Computed values

potassium chloride (KCl) by PBE+D3 → cell volume per atom 30.7 Å³ per atom; vs observed: volume = 30.94 Å³/atom (diffraction)
gadolinium aluminate perovskite in Pnma by vdW-DF3-opt2 → cell volume per atom 10.4 Å³ per atom; vs observed: volume = 10.38 Å³/atom (295 K, diffraction)
AlB2-type CrB2 in P6/mmm by rev-vdW-DF2 → cell volume per atom 7.6 Å³ per atom; vs observed: volume = 7.82 Å³/atom (diffraction)
monoclinic Cu2GeS3 in Cc by DFT-PBE → cell volume per atom 18.9 Å³ per atom
LaNi in Cmcm by BLYP → cell volume per atom 24.5 Å³ per atom
CdI2-type manganese diiodide by rVV10 → cell volume per atom 33.6 Å³ per atom
Ba$_2$ZnSi$_2$O$_7$ in C2/c by B3LYP → cell volume per atom 15.4 Å³ per atom; vs observed: volume = 14.81 Å³/atom (293 K, diffraction)
tetragonal thallium monoselenide in I4/mcm by vdW-DF-cx → cell volume per atom 27.6 Å³ per atom; vs observed: volume = 28.02 Å³/atom (diffraction)
CuSiO3·H2O in R-3 by DFT-HSE06 → cell volume per atom 10.0 Å³ per atom; vs observed: volume = 9.92 Å³/atom (diffraction)
MgCu$_2$ Laves phase by DFT (LDA) → cell volume per atom 13.3 Å³ per atom; vs observed: volume = 14.42 Å³/atom (diffraction)
zinc-blende CuCl in F-43m by B3LYP → cell volume per atom 21.3 Å³ per atom; vs observed: volume = 19.90 Å³/atom (diffraction)
Hf2SnC MAX phase in P63/mmc by PBE+D3 → cell volume per atom 17.1 Å³ per atom